[HSE03] Sr2TaNO3 in Cmcm, no. 63, (010) plane strained biaxially by -2.4%: calculated VBM–CBM gap = 1.7 eV
[DD-r2SCANH] chalcostibite CuSbS2 in Pnma, -0.8% biaxial strain in the (001) plane: calculated VBM–CBM gap = 1.6 eV [experimental value: unstrained CuSbS2 (Pnma): band gap = 1.4 eV (powder, diffuse reflectance)]
[LDA] wurtzite ZnS in P63mc: calculated VBM–CBM gap = 2.0 eV [experimental value: band gap = 3.91 eV (2H, 2 K, gap at Gamma)]
[HISS] Sn4TiS4Se6 in P3m1, no. 156, +2.25% (0001) biaxial strain, out-of-plane dimension fixed: calculated VBM–CBM gap = 1.4 eV
[GW (G0W0 from PBE)] LiBeAs in P4/nmm, no. 129, (100) plane strained biaxially by +1.5%: calculated VBM–CBM gap = 1.6 eV
[DD-r2SCANH] magnesium fluosilicate in Fm-3m, no. 225: calculated VBM–CBM gap = 14.7 eV
[PBEsol0+SOC] AgPb2Br5 in C2/c, at 0.5 GPa: calculated VBM–CBM gap = 3.0 eV
[AM05] ScPd5Sb in P4/mmm, no. 123: calculated VBM–CBM gap = 0.0 eV
[PBEsol] ordered Mg0.25Cd0.75S0.5Se0.5 in R3m, no. 160: calculated VBM–CBM gap = 0.8 eV
[optB88-vdW] CaClBr in P2_1/m, no. 11: calculated VBM–CBM gap = 4.9 eV
[HSEsol] LuSc2InN4 in Pmmm, no. 47: calculated VBM–CBM gap = 1.6 eV
[HSE06+D3(BJ)] vanadium(V) sulfide in P2_1/m, no. 11, (001) plane strained biaxially by +1%: calculated VBM–CBM gap = 0.5 eV
[HSE06] titanium(III) nitride in P6_3/mmc, no. 194, wurtzite-type initial configuration: calculated VBM–CBM gap = 0.0 eV [experimental value: TiN (rock-salt (B1), Fm-3m): band gap = 0 eV (a metal, no gap)]
[HSE06] RuIr3O8 in R-3, no. 148: calculated VBM–CBM gap = 0.0 eV
[r2SCAN] In4SbAs5 in Imm2: calculated VBM–CBM gap = 0.2 eV
[DD-r2SCANH] double perovskite tricalcium tungstate: calculated VBM–CBM gap = 5.7 eV [experimental value: band gap = 3.6 eV (powder, diffuse reflectance)]